Relaxed structures from a DFT study of Zr on Pb's site in PbSe (Fm-3m)

They can include metastable forms and reference structures, such as a clean host or a free molecule. Learned potentials proposed many of the starting structures, and made any amorphous part.

A periodic cell (Pb26Se27Zr, charge +2), relaxed in r2SCAN+rVV10:
54
Lattice="9.2109 0 -9.2109 0 9.2109 -9.2109 9.2109 9.2109 0" pbc="T T T"
Se 9.195 9.205 -15.67
Se 12.284 12.269 -15.357
Se 15.373 15.361 -15.382
Pb 15.347 12.295 -15.349
Pb 12.306 15.333 -15.333
Se 9.198 6.141 -12.274
Se 6.139 9.207 -12.292
Pb 9.217 9.213 -12.3
Se 12.269 9.21 -12.273
Se 9.202 12.274 -12.269
Pb 12.288 12.298 -12.291
Se 15.353 12.263 -12.287
Pb 9.217 15.347 -12.284
Pb 15.339 15.326 -12.302
Se 12.259 15.361 -12.268
Se 9.211 2.704 -9.22
Pb 6.141 3.078 -9.216
Pb 12.281 3.078 -9.213
Pb 3.082 6.134 -9.209
Se 6.156 6.141 -9.232
Se 12.263 6.144 -9.207
Pb 9.216 6.177 -9.208
Se 2.76 9.206 -9.237
Pb 6.123 9.214 -9.21
Se 9.213 9.218 -9.217
Pb 12.304 9.215 -9.214
Se 15.663 9.212 -9.199
Se 6.161 12.275 -9.228
Pb 9.211 12.283 -9.215
Se 12.268 12.278 -9.205
Pb 6.144 15.346 -9.212
Se 9.213 15.7 -9.218
Se 6.166 3.059 -6.168
Se 9.223 6.144 -6.168
Se 6.156 9.209 -6.162
Se 9.226 12.276 -6.163
Pb 6.118 0.001 -6.118
Pb 3.091 3.099 -6.125
Pb 9.213 3.075 -6.148
Pb 0.006 6.134 -6.135
Pb 6.141 6.126 -6.134
Se 3.07 6.158 -6.149
Pb 3.092 9.215 -6.124
Pb 9.211 9.213 -6.124
Se 12.287 9.213 -6.144
Pb 3.102 0 -3.101
Pb 0.001 3.077 -3.077
Se 3.052 3.059 -3.054
Pb 6.126 3.091 -3.094
Pb 3.086 6.126 -3.076
Se 6.14 6.152 -3.079
Pb 6.123 9.21 -3.091
Se 9.23 9.211 -2.772
Zr 9.212 9.208 -0.008

A periodic cell (Pb63Se64Zr, charge +2), relaxed in r2SCAN+rVV10:
128
Lattice="-12.2813 0 12.2813 0 12.2813 12.2813 -12.2813 12.2813 0" pbc="T T T"
Pb -6.139 6.143 0.003
Pb -9.205 9.207 0.005
Zr -12.279 12.283 0.003
Se -12.279 12.282 2.76
Pb -6.138 3.083 3.081
Se -3.066 3.069 3.069
Pb -9.199 6.143 3.085
Se -6.139 6.142 3.071
Pb -3.08 6.142 3.083
Pb -12.278 9.207 3.079
Se -9.213 9.214 3.069
Pb -6.14 9.204 3.084
Pb -15.354 12.282 3.078
Pb -9.203 12.282 3.08
Pb -9.202 3.083 6.145
Se -6.14 3.067 6.143
Pb -3.078 3.083 6.141
Pb -12.28 6.142 6.144
Se -9.211 6.142 6.144
Pb -6.14 6.142 6.143
Se -3.067 6.142 6.143
Pb 0.001 6.143 6.144
Se -12.28 9.222 6.128
Pb -9.2 9.204 6.143
Se -6.139 9.214 6.144
Pb -3.078 9.204 6.146
Pb -18.42 12.282 6.144
Se -15.344 12.282 6.129
Se -9.22 12.282 6.127
Pb -6.139 12.282 6.144
Se -12.281 15.344 6.127
Pb -12.278 12.282 6.205
Pb -12.281 3.078 9.21
Se -9.214 3.069 9.217
Pb -6.142 3.083 9.205
Se -12.28 6.124 9.231
Pb -9.2 6.142 9.204
Se -6.14 6.142 9.216
Pb -3.08 6.143 9.203
Se -15.346 9.219 9.219
Pb -12.28 9.191 9.195
Se -9.214 9.217 9.219
Pb -6.137 9.205 9.206
Se -3.064 9.215 9.219
Pb -21.487 12.283 9.21
Se -18.435 12.282 9.22
Pb -15.373 12.282 9.191
Se -12.278 12.283 9.191
Pb -9.186 12.283 9.192
Se -6.122 12.283 9.225
Pb -3.076 12.282 9.207
Se -15.347 15.346 9.217
Se -9.214 15.347 9.218
Pb -12.281 15.376 9.193
Se -12.279 18.441 9.23
Pb -12.279 21.489 9.211
Se -12.282 2.754 12.283
Pb -15.354 3.079 12.283
Pb -9.208 3.077 12.284
Se -15.334 6.125 12.285
Se -9.226 6.125 12.284
Pb -12.28 6.209 12.284
Se -18.436 9.222 12.284
Pb -15.37 9.192 12.285
Se -12.28 9.188 12.285
Pb -9.188 9.193 12.286
Se -6.123 9.222 12.285
Se -21.803 12.281 12.285
Pb -18.359 12.283 12.286
Se -15.374 12.282 12.285
Pb -12.28 12.288 12.285
Se -9.186 12.284 12.283
Pb -6.2 12.283 12.283
Se -2.756 12.283 12.282
Se -18.437 15.344 12.283
Se -6.123 15.343 12.284
Pb -15.371 15.376 12.284
Se -12.28 15.379 12.283
Pb -9.19 15.376 12.284
Pb -18.421 18.424 12.284
Se -15.334 18.441 12.284
Pb -12.28 18.364 12.285
Se -9.226 18.441 12.284
Pb -15.352 21.488 12.285
Se -12.28 21.809 12.284
Se -12.28 6.125 15.339
Se -18.437 12.282 15.344
Se -6.124 12.282 15.348
Se -15.346 15.348 15.349
Se -9.214 15.346 15.35
Se -21.496 15.351 15.35
Se -12.28 18.441 15.337
Pb -12.28 3.077 15.357
Se -15.345 9.217 15.35
Pb -12.279 9.192 15.376
Se -9.213 9.219 15.351
Pb -15.373 12.283 15.378
Se -12.281 12.283 15.378
Pb -9.186 12.283 15.378
Pb -18.422 15.361 15.363
Pb -12.28 15.376 15.375
Pb -21.479 18.423 15.366
Se -18.42 18.422 15.353
Pb -15.36 18.423 15.365
Pb -18.418 21.482 15.364
Se -15.346 21.496 15.351
Se -12.279 9.222 18.441
Se -15.339 12.282 18.442
Pb -12.282 12.284 18.365
Se -9.216 12.282 18.44
Se -12.28 15.343 18.441
Pb -21.482 15.361 18.423
Se -18.421 15.35 18.424
Pb -15.36 15.36 18.426
Se -21.493 18.422 18.425
Pb -18.421 18.422 18.425
Se -15.349 18.422 18.424
Pb -21.482 21.482 18.428
Se -18.42 21.498 18.425
Pb -15.357 21.482 18.425
Pb -18.419 15.361 21.485
Se -15.346 15.35 21.499
Pb -21.48 18.423 21.485
Se -18.421 18.422 21.497
Pb -15.36 18.422 21.485
Se -21.494 21.496 21.5
Pb -18.421 21.482 21.488
Se -12.282 12.282 21.807

A periodic cell (Pb26Se27Zr, charge +2), relaxed in HSE06:
54
Lattice="9.2109 0 -9.2109 0 9.2109 -9.2109 9.2109 9.2109 0" pbc="T T T"
Se 9.195 9.205 -15.67
Se 12.284 12.269 -15.357
Se 15.373 15.361 -15.382
Pb 15.347 12.295 -15.349
Pb 12.306 15.333 -15.333
Se 9.198 6.141 -12.274
Se 6.139 9.207 -12.292
Pb 9.217 9.213 -12.3
Se 12.269 9.21 -12.273
Se 9.202 12.274 -12.269
Pb 12.288 12.298 -12.291
Se 15.353 12.263 -12.287
Pb 9.217 15.347 -12.284
Pb 15.339 15.326 -12.302
Se 12.259 15.361 -12.268
Se 9.211 2.704 -9.22
Pb 6.141 3.078 -9.216
Pb 12.281 3.078 -9.213
Pb 3.082 6.134 -9.209
Se 6.156 6.141 -9.232
Se 12.263 6.144 -9.207
Pb 9.216 6.177 -9.208
Se 2.76 9.206 -9.237
Pb 6.123 9.214 -9.21
Se 9.213 9.218 -9.217
Pb 12.304 9.215 -9.214
Se 15.663 9.212 -9.199
Se 6.161 12.275 -9.228
Pb 9.211 12.283 -9.215
Se 12.268 12.278 -9.205
Pb 6.144 15.346 -9.212
Se 9.213 15.7 -9.218
Se 6.166 3.059 -6.168
Se 9.223 6.144 -6.168
Se 6.156 9.209 -6.162
Se 9.226 12.276 -6.163
Pb 6.118 0.001 -6.118
Pb 3.091 3.099 -6.125
Pb 9.213 3.075 -6.148
Pb 0.006 6.134 -6.135
Pb 6.141 6.126 -6.134
Se 3.07 6.158 -6.149
Pb 3.092 9.215 -6.124
Pb 9.211 9.213 -6.124
Se 12.287 9.213 -6.144
Pb 3.102 0 -3.101
Pb 0.001 3.077 -3.077
Se 3.052 3.059 -3.054
Pb 6.126 3.091 -3.094
Pb 3.086 6.126 -3.076
Se 6.14 6.152 -3.079
Pb 6.123 9.21 -3.091
Se 9.23 9.211 -2.772
Zr 9.212 9.208 -0.008

A periodic cell (Pb26Se27Zr, charge +1, net moment 1 μB), relaxed in HSE06:
54
Lattice="9.2109 0 -9.2109 0 9.2109 -9.2109 9.2109 9.2109 0" pbc="T T T"
Se 9.22 9.22 -15.683
Se 12.286 12.267 -15.355
Pb 15.352 12.3 -15.351
Se 15.367 15.359 -15.376
Pb 12.305 15.335 -15.334
Pb 9.213 3.08 -12.282
Se 9.196 6.15 -12.278
Se 6.142 9.207 -12.288
Pb 9.216 9.212 -12.295
Se 12.268 9.21 -12.274
Se 9.2 12.267 -12.276
Pb 12.288 12.3 -12.286
Se 15.35 12.263 -12.291
Pb 9.223 15.337 -12.283
Pb 15.343 15.329 -12.298
Se 12.264 15.359 -12.275
Se 9.22 2.695 -9.211
Pb 6.147 3.081 -9.216
Pb 12.283 3.089 -9.22
Pb 3.075 6.134 -9.209
Se 6.153 6.15 -9.232
Pb 9.22 6.176 -9.209
Se 12.27 6.151 -9.206
Se 2.748 9.222 -9.21
Pb 6.13 9.214 -9.213
Se 9.212 9.214 -9.216
Pb 12.297 9.214 -9.213
Se 15.676 9.195 -9.227
Se 6.153 12.268 -9.229
Pb 9.211 12.278 -9.215
Se 12.273 12.27 -9.202
Pb 6.144 15.334 -9.206
Se 9.202 15.717 -9.227
Se 6.16 3.061 -6.162
Se 9.223 6.151 -6.162
Se 6.157 9.211 -6.162
Se 9.228 12.269 -6.157
Pb 6.126 0 -6.126
Pb 3.09 3.096 -6.127
Pb 9.208 3.086 -6.147
Pb 0.008 6.133 -6.14
Pb 6.142 6.123 -6.14
Se 3.075 6.156 -6.144
Pb 3.1 9.207 -6.116
Pb 9.214 9.214 -6.13
Se 12.283 9.214 -6.147
Pb 3.093 0.001 -3.091
Se 3.056 3.061 -3.06
Pb 6.125 3.089 -3.092
Pb 3.077 6.123 -3.074
Se 6.137 6.152 -3.082
Pb 6.115 9.215 -3.101
Se 9.204 9.197 -2.756
Zr 9.213 9.209 -0.007

A periodic cell (Pb26Se27Zr, charge +2), relaxed in DD-RSH-CAM:
54
Lattice="9.2109 0 -9.2109 0 9.2109 -9.2109 9.2109 9.2109 0" pbc="T T T"
Se 9.195 9.205 -15.67
Se 12.284 12.269 -15.357
Se 15.373 15.361 -15.382
Pb 15.347 12.295 -15.349
Pb 12.306 15.333 -15.333
Se 9.198 6.141 -12.274
Se 6.139 9.207 -12.292
Pb 9.217 9.213 -12.3
Se 12.269 9.21 -12.273
Se 9.202 12.274 -12.269
Pb 12.288 12.298 -12.291
Se 15.353 12.263 -12.287
Pb 9.217 15.347 -12.284
Pb 15.339 15.326 -12.302
Se 12.259 15.361 -12.268
Se 9.211 2.704 -9.22
Pb 6.141 3.078 -9.216
Pb 12.281 3.078 -9.213
Pb 3.082 6.134 -9.209
Se 6.156 6.141 -9.232
Se 12.263 6.144 -9.207
Pb 9.216 6.177 -9.208
Se 2.76 9.206 -9.237
Pb 6.123 9.214 -9.21
Se 9.213 9.218 -9.217
Pb 12.304 9.215 -9.214
Se 15.663 9.212 -9.199
Se 6.161 12.275 -9.228
Pb 9.211 12.283 -9.215
Se 12.268 12.278 -9.205
Pb 6.144 15.346 -9.212
Se 9.213 15.7 -9.218
Se 6.166 3.059 -6.168
Se 9.223 6.144 -6.168
Se 6.156 9.209 -6.162
Se 9.226 12.276 -6.163
Pb 6.118 0.001 -6.118
Pb 3.091 3.099 -6.125
Pb 9.213 3.075 -6.148
Pb 0.006 6.134 -6.135
Pb 6.141 6.126 -6.134
Se 3.07 6.158 -6.149
Pb 3.092 9.215 -6.124
Pb 9.211 9.213 -6.124
Se 12.287 9.213 -6.144
Pb 3.102 0 -3.101
Pb 0.001 3.077 -3.077
Se 3.052 3.059 -3.054
Pb 6.126 3.091 -3.094
Pb 3.086 6.126 -3.076
Se 6.14 6.152 -3.079
Pb 6.123 9.21 -3.091
Se 9.23 9.211 -2.772
Zr 9.212 9.208 -0.008

A periodic cell (Pb26Se27Zr, charge +1, net moment 1 μB), relaxed in DD-RSH-CAM with forces of up to 0.10 eV/Å left:
54
Lattice="9.2109 0 -9.2109 0 9.2109 -9.2109 9.2109 9.2109 0" pbc="T T T"
Se 9.218 9.22 -15.685
Se 12.287 12.267 -15.355
Pb 15.353 12.299 -15.352
Se 15.368 15.359 -15.377
Pb 12.305 15.335 -15.334
Pb 9.213 3.077 -12.28
Se 9.195 6.148 -12.278
Se 6.14 9.207 -12.29
Pb 9.216 9.212 -12.305
Se 12.269 9.21 -12.275
Se 9.199 12.269 -12.276
Pb 12.288 12.299 -12.285
Se 15.35 12.263 -12.292
Pb 9.222 15.339 -12.281
Pb 15.342 15.33 -12.299
Se 12.263 15.359 -12.274
Se 9.22 2.693 -9.211
Pb 6.149 3.077 -9.217
Pb 12.281 3.086 -9.22
Pb 3.073 6.137 -9.209
Se 6.152 6.148 -9.233
Se 12.27 6.15 -9.205
Pb 9.22 6.165 -9.209
Se 2.745 9.222 -9.211
Pb 6.12 9.214 -9.213
Se 9.212 9.214 -9.216
Pb 12.307 9.214 -9.214
Se 15.679 9.195 -9.226
Se 6.152 12.27 -9.23
Pb 9.211 12.288 -9.215
Se 12.273 12.272 -9.201
Pb 6.146 15.337 -9.207
Se 9.203 15.72 -9.226
Se 6.161 3.06 -6.163
Se 9.224 6.15 -6.162
Se 6.156 9.211 -6.161
Se 9.229 12.271 -6.157
Pb 6.129 0 -6.129
Pb 3.09 3.095 -6.126
Pb 9.209 3.083 -6.149
Pb 0.008 6.136 -6.143
Pb 6.143 6.124 -6.141
Se 3.075 6.156 -6.144
Pb 3.098 9.207 -6.119
Pb 9.214 9.213 -6.12
Se 12.285 9.215 -6.145
Pb 3.09 0.001 -3.088
Se 3.055 3.061 -3.059
Pb 6.125 3.088 -3.092
Pb 3.076 6.124 -3.073
Se 6.136 6.152 -3.082
Pb 6.118 9.215 -3.099
Se 9.205 9.197 -2.753
Zr 9.213 9.209 -0.007
